Q: What does r2SCAN+rVV10 give for AlRu5 (#187)?
A: The mean atomic volume is 13 Å³/atom.

Q: What does mBEEF give for CaMgS2 (P4/mmm)?
A: The mean atomic volume is 21 Å³/atom.

Q: What does optB88-vdW give for CaGeIr2Ti (#119)?
A: The mean atomic volume is 19 Å³/atom.

Task: estimate the r2SCAN result for Al3BN3P (#156).
Answer: mean atomic volume 11 Å³/atom

Task: estimate the MACE-MPA-0+D3(BJ) (machine-learned potential) result for ordered Si0.75Ge0.25O2 (#1).
Answer: mean atomic volume 16 Å³/atom

Q: What does SCAN give for IrO2 (#205)?
A: The mean atomic volume is 10 Å³/atom.
In experiments on IrO2 (P42/mnm), the volume is 10.68 Å³/atom (diffraction).

Task: estimate the PBEsol result for orthorhombic MgN2Si (#33) (+2.25% biaxial strain parallel to (100)).
Answer: mean atomic volume 11 Å³/atom

Q: What does OFR2 give for HfVSi (P4/nmm)?
A: The mean atomic volume is 16 Å³/atom.

Task: estimate the SevenNet-l3i5+D3(BJ) (machine-learned potential) result for AuClCs4I2 (#10).
Answer: mean atomic volume 50 Å³/atom

Q: What does LDA give for ordered Sr0.5Ca0.5I1.5Br0.5 (#12)?
A: The mean atomic volume is 37 Å³/atom.

Q: What does r2SCAN+SOC give for AsSc2Te (#160)?
A: The mean atomic volume is 23 Å³/atom.

Task: estimate the PBEsol result for Ba4FIN2 (#166).
Answer: mean atomic volume 26 Å³/atom

Task: estimate the PET-OMAD-S+D3(BJ) (machine-learned potential) result for HgMgO3Zn (#10) (+1% axial strain in the [001] direction).
Answer: mean atomic volume 12 Å³/atom

Task: estimate the PBEsol result for CSbTa2 (#194).
Answer: mean atomic volume 15 Å³/atom

Q: What does AM05 give for Ti3W (#71)?
A: The mean atomic volume is 16 Å³/atom.

Task: estimate the HSE06 result for Al4N3P (P3m1) (at 3 GPa).
Answer: mean atomic volume 12 Å³/atom

Q: What does mBEEF give for CaSSe2Zn2 (#119)?
A: The mean atomic volume is 26 Å³/atom.

Q: What does r2SCAN give for ordered NbSe0.75S0.25 (#187) (pressurized to 10 GPa)?
A: The mean atomic volume is 16 Å³/atom.

Task: estimate the HSEsol result for Ba2MnO6Te (#225) (remark: not the ground state).
Answer: mean atomic volume 13 Å³/atom
When it is measured, the volume is 13.84 Å³/atom (100 K, diffraction).

Task: estimate the LDA result for FePd7 (Fm-3m).
Answer: mean atomic volume 14 Å³/atom

Task: estimate the PBEsol+D3(BJ)+SOC result for B8 BaO.
Answer: mean atomic volume 19 Å³/atom

Task: estimate the HISS+SOC result for La2PtRh3 (#166).
Answer: mean atomic volume 19 Å³/atom

Q: What does r2SCAN give for 2H-CSi (-4.5% axial strain in the [0001] direction)?
A: The mean atomic volume is 10 Å³/atom.
Experimentally, unstrained CSi (P63mc) has a volume of 10.34 Å³/atom (diffraction).

Task: estimate the HISS result for ordered Rb0.6Li0.4I (#71).
Answer: mean atomic volume 39 Å³/atom